First-principles data

optB86b-vdW run on InTe (P63/mmc, no. 194) finished: calculated band gap = 0.24 eV [lab value: InTe (P63/mmc): band gap = 2.1 eV (film, 1 layer, scanning tunnelling spectroscopy)]
r2SCANh run on Tl2O3 (Ia-3), no spin finished: calculated band gap = 0.17 eV [lab value: Tl2O3 (avicennite, Ia-3): band gap = 1.6 eV]